TiMoS2Te2 (P3m1)
functional: DFT-r2SCAN
density of states within about 0.4 eV of the Fermi energy: 0.346 states/eV per atom

SnC (P63mc)
functional: DFT-r2SCAN
computed maximum bandgap in the neighbourhood of the Fermi energy: 1.034 eV
computed E_gap (HOMO-LUMO): 1.034 eV

Na3OCl (Pm-3m)
functional: DFT (LDA)
CBM effective mass: 0.34 m₀

GeBi3SbTe7 (P3m1), Va_Te^{×} (site 3 of 7), cell size N_atoms = 36
functional: DFT (LDA)
computed E_gap (HOMO-LUMO): 0.196 eV

TiSnS4, (110) film, about 8 Å thick (on the ordered crystal's own axes), with Se for the outermost S
functional: DFT-PBEsol
ionisation energy: 6.07 eV

ZnCd3Se4 (I-42m), sheet, 3 layers
functional: DFT (LDA)
CBM effective mass: 0.18 m₀

α-quartz GeO2 (P3221)
functional: DFT-PBE
volume: 14.4 A^3/atom
experimental value: volume 13.54 Å³/atom (298 K, diffraction)

GeSb2Te4 (R3m), two-dimensional crystal, 1-layer slab
functional: HSEsol
remark: doubtful
ionisation energy: 4.87 eV

(110) CrAu4 surface (I4/m), film 9.2 angstroms in thickness
functional: PW91
density of states within about 0.2 eV of the Fermi energy: 0.498 states/eV per atom
electron spin polarization in an energy window around EF: 39.11 %
largest on-site spin moment: 3.639 μB

(100) PbGeSSe surface (Pmn21), film 6.1 angstroms in thickness
functional: revTPSS
computed lowest direct band-gap energy E_dir: 0.934 eV

Li2PtF6 (P42/mnm)
functional: DFT-PBEsol
computed band-gap energy: 2.43 eV

(100) ScCu2PS2 surface (I4/mmm), film 7.3 angstroms in thickness
functional: DFT-PBEsol
E_surf: 0.84 J/m2

SnSiGe2 (Pm), Co substituting for Si (site 1 of 3), 1 in 6
functional: vdW-DF-C09
remark: doubtful: it includes the strain energy of another functional's geometry
energy of substitution: 1.30 eV

In2CS (R3m), (11-20) surface, 3.8 Å film
functional: DFT-PBEsol
mean nearest-neighbor separation: 2.207 Å
extent of the slab's atomic coordinates along the surface normal: 2.200 Å
shortest interatomic contact: 2.115 Å

AuGa2 (Fm-3m)
functional: DFT-r2SCAN
density of states within about 0.4 eV of the Fermi energy: 0.287 states/eV per atom

CrMo3C2N2 (P-6m2)
functional: DFT (LDA)
computed band-gap energy: 0.00 eV

AlN (F-43m), (110) surface, 9.2 Å film
functional: PBE+D3(BJ)
ionisation energy: 5.56 eV
experimental value: AlN (P63mc): ionisation energy 9.5 eV (air-exposed epitaxial film, unchanged after sputter and anneal, synchrotron ARUPS)

(11-20) NiHI surface (P63/mmc), film 4.4 angstroms in thickness
functional: vdW-DF
workfunction: 5.01 eV

Na2TaNbO6 (R3)
functional: SevenNet-0 (machine-learned potential)
arithmetic mean of the Voigt and Reuss shear moduli: 51.44 GPa
modulus of elasticity (Hill average): 133.7 GPa
single-crystal elastic constant C11: 199.2 GPa
single-crystal elastic constant C12: 70.44 GPa
single-crystal elastic constant C13: 69.27 GPa
single-crystal elastic constant C33: 184.6 GPa

Ga3AlO6 (Cm)
functional: r2SCAN+D4
volume: 10.1 A^3/atom

HfSnS4 (P2/m), two-dimensional crystal, 1-layer slab
functional: r2SCAN+rVV10
E_vac − E_CBM: 6.22 eV

Sb2S3 (Pnma)
functional: SevenNet-0+D3(BJ) (machine-learned potential)
volume: 22.7 A^3/atom
experimental value: volume 24.16 Å³/atom (diffraction)

ZnAlGaSe4 (I-4)
functional: DFT-r2SCAN
CBM effective mass: 0.20 m₀

(10-10) CdSn2Te3 surface (P-3m1), film 3.9 angstroms in thickness
functional: WC
computed band-gap energy: 0.32 eV

NiGe, slab cut parallel to the (001) plane, with a thickness of about 12 Å
functional: DFT-PBE
density of states within about 0.2 eV of the Fermi energy: 0.455 states/eV per atom

(11-20) theta-TaN surface, film 13.2 angstroms in thickness
functional: DFT-PBEsol
E_surf: 3.47 J/m2

Sb4SeSTe4 (Pm), two-dimensional crystal, 1-layer slab
functional: r2SCAN+rVV10
remark: doubtful
E_vac − E_CBM: 4.27 eV

NiAs-type MoN (P63/mmc), (10-10) surface, 7.5 Å film
functional: DFT-PBEsol
E_surf: 1.72 J/m2

Mo3ReS5Te3 (Cm), two-dimensional crystal, 1-layer slab
functional: PBE+D3(BJ)
formation energy from the elements: -0.46 eV/atom

LiOs2AgO6 (R32)
functional: DFT-PBE
density of states within about 0.4 eV of the Fermi energy: 0.570 states/eV per atom

marcasite-type FeSe2 (Pnnm), Sb substituting for Se, 1 in 16
functional: MACE-MPA-0 (machine-learned potential)
energy of substitution: 0.57 eV

(101) RhPb2 surface (I4/mcm), film 11.0 angstroms in thickness
functional: DFT-PBEsol
mean nearest-neighbor separation: 2.781 Å
extent of the slab's atomic coordinates along the surface normal: 9.417 Å
shortest interatomic contact: 2.677 Å